Calculated properties

1. Pt7Ni (Fm-3m), without spin polarization: HSE06 computed band gap 0.00 eV
2. AgNCO (P21/m): rev-vdW-DF2 (remark: doubtful: it relaxed to a cell whose proportions differ from the given one's by over 8%) computed band gap 2.05 eV
3. Ca2TiSnPN3 (Pm): HSE06 computed band gap 0.87 eV
4. CaMnPH (P63mc), with the lattice vectors of CaZnPH: HSE06 (remark: doubtful) computed band gap 0.26 eV
5. gamma-TiAl, uniaxial [110] strain of +1.5%: r2SCAN computed band gap 0.00 eV; vs experiment: unstrained TiAl (phase not stated): band gap 0 eV (metallic, no gap)
6. CsSbTe2 (R3m): rMGGAC computed band gap 1.30 eV
7. ordered NbCoSi0.5Ge0.5 (P-4m2), uniaxial [001] strain of +1.2%: PBEsol computed band gap 0.92 eV
8. ordered Sn0.5625Si0.4375 (P3m1): OFR2 computed band gap 0.00 eV
9. NiMnO2F2 (Cmmm): HSE06 (remark: not the ground state; doubtful) computed band gap 0.55 eV
10. Cu3AsSe4 (P-43m), -3% uniaxial strain along [001]: vdW-DF-C09 computed band gap 0.00 eV; vs experiment: unstrained Cu3AsSe4 (I-42m): band gap 0.88 eV (298 K)
11. YSH (P-6m2): DD-r²SCANH computed band gap 2.72 eV
12. Zr3GeO8 (I-42m), P = 3 GPa: HSE12 computed band gap 6.30 eV
13. ordered Sr0.8Ca0.2O (I4/m): HSE06 computed band gap 4.86 eV
14. MgCu2SiTe4 (I-42m): r2SCAN computed band gap 1.01 eV
15. YRu4Si6 (I-42m), uniaxial [110] strain of -4.5%: AM05 computed band gap 0.00 eV
16. hexagonal graphite (C), shear strain of +4.5% between the [11-20] and [0001] directions: r²SCAN+rVV10 computed band gap 0.00 eV; vs experiment: unstrained C (graphite, P63/mmc): band gap 0.0 eV (0 K)
17. ordered Mg0.5Zn0.5S0.5Se0.5 (Pm): evGW0@r²SCAN computed band gap 3.79 eV
18. VWB2 (Amm2): HSE06 computed band gap 0.00 eV
19. Mg2Cd5Te7 (R3m): HSE06 computed band gap 1.86 eV
20. CsNaBi2Ti4O12 (Amm2), -0.5% biaxial strain in the (001) plane: PBEsol computed band gap 2.39 eV
21. Ta2PdS6 (C2/m), under biaxial strain of +1% in the (100) plane: HSE06+D3(BJ) computed band gap 0.31 eV; vs experiment: Ta2PdS6 (C2/m): band gap 0.82 eV (nanostructure, 3 layers)
22. HfTaS2Se2 (C2/m): r²SCAN+rVV10 computed band gap 0.00 eV
23. orthorhombic Ta3N5, uniaxial [001] strain of +3%: r2SCAN computed band gap 1.52 eV
24. Ag3P11 (Cm), at 1.5 GPa: HSEsol computed band gap 1.41 eV
25. CdScPdNi (P4/nmm): AM05 computed band gap 0.00 eV
26. ordered Sr0.25Ca0.75O (Pm-3m): DD-r²SCANH computed band gap 6.20 eV
27. Ir5Co2SiGe3 (P3m1): v2-sregTM computed band gap 0.00 eV
28. InBiS2 (R-3m): HSE06 computed band gap 0.00 eV
29. MoReS2Te2 (Imm2), -1.6% biaxial strain in the (001) plane: r2SCAN computed band gap 0.00 eV
30. Ti6Zn2C (Fm-3m): PBEsol computed band gap 0.00 eV
31. CsCaClBr2 (Cmcm): PBE0 computed band gap 6.64 eV
32. Ru3PtNiAl5 (P4mm), shear strain of +1.5% between the [001] and [100] directions: PBEsol computed band gap 0.00 eV